Simulation summary

- KPb2Cl5 in P2_1/c, no. 14: revPBE+D3 (remark: it relaxed far from the starting structure) modulus of elasticity in shear (isotropic) 12.0 GPa, isotropic modulus of elasticity E 31.1 GPa, Poisson's ratio of a randomly oriented polycrystal 0.292, elastic constant C11 42.8 GPa, elastic constant C12 19.7 GPa, elastic constant C13 19.6 GPa; vs experimental value: shear modulus = 11.1 GPa (monoclinic, G55 component), Young's modulus = 29.9 GPa (E1, approximate)
- monoclinic NaNiO2: revPBE+D3 modulus of elasticity in shear (isotropic) 71.1 GPa, isotropic modulus of elasticity E 178 GPa, Poisson's ratio of a randomly oriented polycrystal 0.250, elastic constant C11 182 GPa, elastic constant C12 83.5 GPa, elastic constant C13 59.8 GPa
- rock-salt CaO in Fm-3m: PBE+D3 modulus of elasticity in shear (isotropic) 79.5 GPa, isotropic modulus of elasticity E 193 GPa, Poisson's ratio of a randomly oriented polycrystal 0.214, elastic constant C11 226 GPa, elastic constant C12 55.8 GPa, elastic constant C13 55.8 GPa; vs experimental value: shear modulus = 81.4 GPa (rock salt, 298 K, Hill average of single-crystal constants, ultrasonic pulse), Young's modulus = 200 GPa (ceramic), Poisson's ratio = 0.218 (rock salt, 298 K, Hill average of single-crystal constants, pulse ultrasonics), C11 = 221.89 GPa (rock salt, 298 K, sound velocities), C12 = 59 GPa (NaCl type, single crystal, 298 K, adiabatic)
- AlB2-type ScB2 in P6/mmm: revTPSS modulus of elasticity in shear (isotropic) 207 GPa, isotropic modulus of elasticity E 461 GPa, Poisson's ratio of a randomly oriented polycrystal 0.114, elastic constant C11 514 GPa, elastic constant C12 48.0 GPa, elastic constant C13 72.7 GPa; vs experimental value: Young's modulus = 480 GPa (experiment quoted from Levchenko et al.)
- Pb5Ge3O11 in P3, no. 143: HSE06 modulus of elasticity in shear (isotropic) 21.0 GPa, isotropic modulus of elasticity E 51.7 GPa, Poisson's ratio of a randomly oriented polycrystal 0.229, elastic constant C11 63.3 GPa, elastic constant C12 22.9 GPa, elastic constant C13 11.1 GPa; vs experimental value: shear modulus = 23.91 GPa (trigonal, single crystal, 298 K, Hill average of single-crystal constants, adiabatic, resonance), Poisson's ratio = 0.248 (trigonal, single crystal, 298 K, Hill average of single-crystal constants, adiabatic, resonance), C11 = 68 GPa (298 K, ultrasonic), C12 = 25.7 GPa (298 K, ultrasonic), C13 = 17.9 GPa (298 K, ultrasonic pulse superposition)
- rock-salt LiBr: r²SCANh modulus of elasticity in shear (isotropic) 18.4 GPa, isotropic modulus of elasticity E 45.2 GPa, Poisson's ratio of a randomly oriented polycrystal 0.227, elastic constant C11 47.4 GPa, elastic constant C12 17.7 GPa, elastic constant C13 17.7 GPa; vs experimental value: shear modulus = 15.06 GPa (rock salt, 295 K, Hill average of single-crystal elastic constants, ultrasonic pulse), Young's modulus = 37.67 GPa (NaCl structure, polycrystal, 298 K, Voigt-Reuss-Hill average of single-crystal constants, from single-crystal elastic constants), Poisson's ratio = 0.256 (298 K, isotropic value quoted from compiled elastic data), C11 = 39.2 GPa (300 K), C12 = 18.7 GPa (NaCl structure, single crystal, 298 K, adiabatic, ultrasonic)
- B1 PbTe: AM05 modulus of elasticity in shear (isotropic) 26.4 GPa, isotropic modulus of elasticity E 65.4 GPa, Poisson's ratio of a randomly oriented polycrystal 0.240, elastic constant C11 118 GPa, elastic constant C12 4.0 GPa, elastic constant C13 4.0 GPa; vs experimental value: shear modulus = 21.1 GPa (rock salt, ultrasonic sound velocity), Young's modulus = 56 GPa (cubic, polycrystal, 293 K), Poisson's ratio = 0.27 (cubic, polycrystal, 293 K), C11 = 107.2 GPa (altaite, 298 K), C12 = 7.64 GPa (single crystal, 303.2 K)
- TbVO4 in I4_1/amd, no. 141: BEEF-vdW modulus of elasticity in shear (isotropic) 48.4 GPa, isotropic modulus of elasticity E 128 GPa, Poisson's ratio of a randomly oriented polycrystal 0.321, elastic constant C11 219 GPa, elastic constant C12 39.8 GPa, elastic constant C13 72.8 GPa; vs experimental value: C11 = 240 GPa, C12 = 55 GPa
- zinc-blende BN: r²SCANh modulus of elasticity in shear (isotropic) 412 GPa, isotropic modulus of elasticity E 921 GPa, Poisson's ratio of a randomly oriented polycrystal 0.117, elastic constant C11 841 GPa, elastic constant C12 181 GPa, elastic constant C13 181 GPa; vs experimental value: shear modulus = 409 GPa (cubic, isotropic average), Young's modulus = 862 GPa (cubic, 298 K), Poisson's ratio = 0.12 (single crystal, dense-aggregate value from single-crystal elastic constants), C11 = 820 GPa (cubic, 298 K), C12 = 190 GPa (cubic (c-BN))
- CeCoIn5 in P4/mmm, no. 123: BLYP modulus of elasticity in shear (isotropic) 27.3 GPa, isotropic modulus of elasticity E 69.2 GPa, Poisson's ratio of a randomly oriented polycrystal 0.266, elastic constant C11 86.7 GPa, elastic constant C12 28.6 GPa, elastic constant C13 31.3 GPa
- B3 BeTe: r2SCAN modulus of elasticity in shear (isotropic) 42.7 GPa, isotropic modulus of elasticity E 103 GPa, Poisson's ratio of a randomly oriented polycrystal 0.210, elastic constant C11 101 GPa, elastic constant C12 38.3 GPa, elastic constant C13 38.3 GPa; vs experimental value: BeTe (F-43m): C11 = 89 GPa (film, Raman frequencies of folded acoustic phonons)
- bütschliite K2Ca(CO3)2: vdW-DF-cx modulus of elasticity in shear (isotropic) 22.4 GPa, isotropic modulus of elasticity E 58.1 GPa, Poisson's ratio of a randomly oriented polycrystal 0.298, elastic constant C11 121 GPa, elastic constant C12 37.3 GPa, elastic constant C13 27.8 GPa
- Yb2Ti2O7 in Fd-3m, no. 227: HSEsol modulus of elasticity in shear (isotropic) 120 GPa, isotropic modulus of elasticity E 304 GPa, Poisson's ratio of a randomly oriented polycrystal 0.272, elastic constant C11 397 GPa, elastic constant C12 134 GPa, elastic constant C13 134 GPa
- C in Fd-3m, no. 227: AM05 modulus of elasticity in shear (isotropic) 531 GPa, isotropic modulus of elasticity E 1146 GPa, Poisson's ratio of a randomly oriented polycrystal 0.0780, elastic constant C11 1075 GPa, elastic constant C12 141 GPa, elastic constant C13 141 GPa; vs experimental value: shear modulus = 535 GPa (diamond, isotropic average), Young's modulus = 1000 GPa (diamond, 298 K), Poisson's ratio = 0.07 (diamond, 298 K), C11 = 1079 GPa (single crystal, 300 K), C12 = 125 GPa (diamond, 300 K)
- LiCaAlF6 in P-31c: r2SCAN modulus of elasticity in shear (isotropic) 39.0 GPa, isotropic modulus of elasticity E 99.7 GPa, Poisson's ratio of a randomly oriented polycrystal 0.278, elastic constant C11 124 GPa, elastic constant C12 45.9 GPa, elastic constant C13 54.8 GPa; vs experimental value: Young's modulus = 96 GPa
- LiAlSi2O6 in C2/c, no. 15: revPBE modulus of elasticity in shear (isotropic) 70.2 GPa, isotropic modulus of elasticity E 176 GPa, Poisson's ratio of a randomly oriented polycrystal 0.255, elastic constant C11 190 GPa, elastic constant C12 71.0 GPa, elastic constant C13 90.2 GPa; vs experimental value: shear modulus = 72 GPa (spodumene, single crystal, 298 K, isotropic average), Poisson's ratio = 0.26 (spodumene, isotropic Voigt-Reuss-Hill average from single-crystal elastic constants); LiAlSi2O6 (keatite type, P41212): Young's modulus = 118 GPa (ceramic)